Computed values

Formula & Symmetry & Case & expt. & Functional & Remark & Result \\
\hline
intermetallic GdRu3 & Pm-3m & - & - & GGA-PBEsol & - & volume 15.9 Å³/atom \\
ordered GeS0.5Se1.5 & - & sheet & - & GGA-PBEsol & - & density of states within about 0.2 eV of the Fermi level 0.258 states/eV per atom \\
hafnium niobium nitride (HfNb5N6) & P-6m2 & - & - & optB88-vdW & - & density of states within about 0.4 eV of the Fermi level 0.239 states/eV per atom \\
potassium lithium tantalum oxide (KLiTa2O6) & R3 & under biaxial strain of +1.5% in the (0001) plane & - & r²SCAN & - & volume 12.7 Å³/atom \\
intermetallic WMo2Al & Ama2 & uniaxial strain ε = +1.2% along [001] & - & GGA-PBEsol & - & computed band gap 0.00 eV \\
Mn4N & P-43m & - & - & PET-OMat-S (machine-learned potential) & without LO-TO splitting & highest zone-center phonon frequency 590 cm-1 \\
Bi4S3Te3 & R3m & -0.5% biaxial strain in the (0001) plane & - & PBE+D3(BJ) & - & hole mass (harmonic mean over directions) 0.402 m_e; energy relative to the unstrained cell 0.385 meV/atom; mean in-plane stress, positive in tension -0.411 GPa \\
sodium lanthanum tin oxide (NaLaSn2O6) & I-42m & - & - & SevenNet-l3i5+D3(BJ) (machine-learned potential) & - & volume 13.1 Å³/atom \\
intermetallic RhCo2Ag & P3m1 & - & - & AM05 & - & net magnetic moment 0.95 μB/atom \\
titanium cobalt nickel silicide (TiCo2NiSi2) & Pmn2_1 & - & - & RPBE & doubtful: it includes the strain energy of another functional's geometry & formation energy -0.55 eV/atom \\
ruthenium nickel silicide (RuNi3Si8) & C2/m & - & - & PET-OMat-S (machine-learned potential) & without LO-TO splitting & highest zone-center phonon frequency 387 cm-1 \\
magnesium zinc tungsten oxide (MgZnW2O8) & P2 & - & - & GGA-PBEsol & doubtful & hole mass (harmonic mean over directions) 2.362 m_e \\
ordered Ge1.5Si1.5N4 & P-6 & under biaxial strain of +2.4% in the (0001) plane & - & r²SCAN & - & mean electronic relative permittivity 4.489 \\
H1 I1 La2 Se2 & Pmm2 & under biaxial strain of +2% in the (100) plane & - & GW (G0W0 from PBE) & - & computed smallest direct gap 1.159 eV \\
zirconium platinum silicide (ZrPtSi) & Pnma & under biaxial strain of +1.5% in the (001) plane & - & GGA-PBEsol & - & lowest optical phonon at the zone centre (negative if imaginary) 73.81 cm⁻¹ \\
Br2 Cd3 Cl2 F2 & Fmmm & - & - & LDA & - & computed smallest direct gap 2.153 eV \\
Hf1 Se2 Sn1 Te2 & Pm & under biaxial strain of +2.4% in the (100) plane, other dimensions fixed & - & LDA & doubtful & density of states within about 0.2 eV of the Fermi level 0.305 states/eV per atom \\
trigonal Se & P3_121 & uniaxial strain ε = +1% along [11-20] & unstrained Se (trigonal, P3121): hole mass 1.4 m_e (density-of-states) & r2SCAN+D3(BJ) & doubtful & hole mass (harmonic mean over directions) 0.388 m_e \\
La8 N4 S3 Se3 & Pm & - & - & GGA-PBE & - & hole mass (harmonic mean over directions) 1.076 m_e \\
indium manganese iron oxide (In2MnFeO6) & P-6m2 & applied [0001]–[1-100] shear of +3.38% & - & GGA-PBE & - & mean distance to the nearest neighbour 2.016 Å; shortest distance from O to its first shell of neighbours 1.921 Å; longest distance from O to its first shell of neighbours 2.220 Å \\
NiAs-type MnAs & - & - & saturation moment per atom 1.7 μB (hexagonal NiAs-type, single crystal, 0 K, magnetization) & GGA-PBE & - & net magnetic moment 1.45 μB/atom \\
CdCoO2 & P4/mmm & - & - & PET-OMat-S (machine-learned potential) & not the ground state & volume 12.0 Å³/atom \\
LiOH & R3m & -1.5% uniaxial strain along [0001] & unstrained LiOH (P4/nmm): volume 9.08 Å³/atom (diffraction) & GGA-PBE & - & volume 7.8 Å³/atom \\
yttrium thallium bromide (YTlBr4) & Cmmm & uniaxial strain ε = +0.75% along [001] & - & GGA-PBEsol & - & volume 37.7 Å³/atom \\